crystal  space group  method  result  experimental value
NbO<sub>2</sub>  P2<sub>1</sub>/c  r²SCAN  bulk modulus 171 GPa  NbO2 (distorted rutile (alpha), I41/a): bulk modulus 230 GPa (powder, equation of state from x-ray diffraction)
Y<sub>2</sub>FeRhGa<sub>4</sub>  Amm2  r²SCAN  largest spin moment within a sphere 2.75 μB  -